DFT results

With PBEsol, we obtain for KTe (Pbam) (-0.8% biaxial strain in the (001) plane) an average volume per atom of 33.7 Å³/atom. When unstrained KTe (P63/mmc) is measured, the volume is 42.70 Å³/atom (diffraction). Calculations on LuH₂I (No. 166) with r2SCAN+rVV10 yield an average volume per atom of 16.7 Å³/atom. With HSE06, we obtain for InBr (Cmcm) an average volume per atom of 33.9 Å³/atom. Experiment gives it a volume of 32.67 Å³/atom (diffraction). Calculations on VGa (No. 11) with r2SCAN yield an average volume per atom of 13.8 Å³/atom. Calculations on Ag₂TeBr₆ (No. 148) with HSE06+D3(BJ) yield an average volume per atom of 28.1 Å³/atom. With PET-MAD-S 1.6+D3(BJ) (machine-learned potential), we obtain for La₂SSe₂ (No. 71) an average volume per atom of 32.9 Å³/atom. Calculations on SrMg2N2 (P-3m1) (-0.75% uniaxial strain along [1-100]) with r2SCAN yield an average volume per atom of 14.3 Å³/atom. With WC, we obtain for NbWRu₆Si₄ (No. 139) (uniaxial strain ∥ [001]: +1%) an average volume per atom of 13.4 Å³/atom. With PBEsol, we obtain for PdNiAgIn₂ (No. 156) (under 8 GPa pressure) an average volume per atom of 16.7 Å³/atom. Calculations on K₂Sn₂Se₅O (No. 1) with PBEsol (remark: doubtful: it relaxed to a cell whose proportions differ from the given one's by over 8%) yield an average volume per atom of 29.8 Å³/atom. Calculations on YNi2GeSb (I4mm) with HSE06 yield an average volume per atom of 17.5 Å³/atom. With HSE06+D3(BJ), we obtain for TaWV2S8 (Pmm2) an average volume per atom of 17.0 Å³/atom. Calculations on Ag₂InGaSeTe₃ (No. 1) (under 6 GPa pressure) with HSE06 yield an average volume per atom of 27.6 Å³/atom. Calculations on ZrOHI (No. 166) with rVV10 yield an average volume per atom of 16.4 Å³/atom. Calculations on rhombohedral diantimony tritelluride (No. 166) (uniaxial strain ∥ [11̄00]: -0.8%) with rVV10 yield an average volume per atom of 34.0 Å³/atom. In the lab, unstrained Sb2Te3 (R-3m) shows a volume of 31.97 Å³/atom (302 K, diffraction). Calculations on Cu₂ZnSiSe₂Te₂ (No. 42) (uniaxial strain ∥ [001]: +2%) with LDA yield an average volume per atom of 23.1 Å³/atom. With PET-OMat-S (machine-learned potential), we obtain for BaTiP₂ (No. 166) an average volume per atom of 23.0 Å³/atom. With r2SCAN, we obtain for Cu₇In (No. 225) an average volume per atom of 12.7 Å³/atom. With LDA, we obtain for AlBNP (Pmm2) an average volume per atom of 10.9 Å³/atom. Calculations on Ti₂Cr (No. 63) ((001) plane strained biaxially by -1.5%) with r2SCAN yield an average volume per atom of 14.8 Å³/atom. Calculations on Mo3Nb (Cmcm) with PET-OMAD-S (machine-learned potential) yield an average volume per atom of 15.8 Å³/atom. Calculations on SrCa₃O₄ (No. 221) with HSE06 yield an average volume per atom of 14.7 Å³/atom. Calculations on Ti₂NbAl₅ (No. 47) with PBEsol yield an average volume per atom of 15.8 Å³/atom. Calculations on B11 TiAg (No. 129) (uniaxial strain ∥ [110]: +0.8%) with BEEF-vdW yield an average volume per atom of 17.8 Å³/atom. Experiment gives unstrained TiAg (P4/mmm) a volume of 17.17 Å³/atom (diffraction). Calculations on LiNbOsSn (No. 216) with SCAN yield an average volume per atom of 15.6 Å³/atom. Calculations on MgAg₂SiS₄ (No. 121) (under 4 GPa pressure) with r2SCAN yield an average volume per atom of 20.5 Å³/atom. With HSEsol, we obtain for Ga₂Se₂Te (No. 109) an average volume per atom of 28.1 Å³/atom. In experiments on it, the volume is 28.26 Å³/atom (diffraction). With r2SCAN, we obtain for Nb₂PdSi₂ (No. 71) (uniaxial strain ∥ [100]: +0.75%) an average volume per atom of 15.3 Å³/atom. Calculations on Sc₃CoAl₃SiGe (No. 174) with HSE06 yield an average volume per atom of 16.5 Å³/atom. With r2SCAN, we obtain for YSc5Al4 (P4/mmm) an average volume per atom of 21.2 Å³/atom. Calculations on Ga3AsN2 (Cmc21) with HSE06 yield an average volume per atom of 14.4 Å³/atom. With r2SCAN, we obtain for TaNbPt₂Pd₈ (No. 12) an average volume per atom of 15.3 Å³/atom.